First-principles data

In the lab, In1 Li1 O2 (I41/amd) shows an optical gap of 4.0 eV (from a Tauc plot, at an unstated temperature, by diffuse reflectance, on a powder). In1 Li1 O2 in #141 (biaxial ε$_∥$ = -2.4%, (001) plane) was studied in HSE06@PBE, where its calculated energy gap equals 3.25 eV.
Li1 O3 Os1 in #167 (biaxial ε$_∥$ = -1.5%, (10$\bar{1}$0) plane) was studied in DFT (PBE), where its calculated energy gap equals 0.00 eV.
Mg7 O8 Zn1 in #10 (biaxial ε$_∥$ = +3%, (010) plane) was studied in HSE06@PBE, where its calculated energy gap equals 4.92 eV.
Within revPBE, RuN in P-62m (on the lattice of TaN) is found to have a calculated energy gap of 0.00 eV.
Al5P2As3 in I-4m2 (+2% uniaxial strain along [100]) was studied in DFT-LDA, where its calculated energy gap equals 1.22 eV.
Bi1 K1 O6 Zr2 in #123 was studied in HSE06@PBE, where its calculated energy gap equals 3.55 eV.
TiWRuPt in P4mm was studied in DFT (PBE), where its calculated energy gap equals 0.00 eV.
Ga1 La2 O6 Sc1 in #225 was studied in revPBE, where its calculated energy gap equals 3.19 eV.
Experimentally, SiO2 (phase not stated) has a band gap of 9.0 eV (indirect). Within GW (G₀W₀@PBE), beta-quartz SiO$_2$ is found to have a calculated energy gap of 8.65 eV.
Ga1 In1 P1 Sb1 in #160 (biaxial ε$_∥$ = -0.5%, (0001) plane) was studied in DFT (PBE), where its calculated energy gap equals 0.00 eV.
Within HSEsol, NaHZr2O5 in Cm is found to have a calculated energy gap of 4.27 eV.
Within PBEsol+D3(BJ), C1 In2 Te1 in #160 (+2% biaxial (0001) strain at constant perpendicular cell length) is found to have a calculated energy gap of 0.00 eV.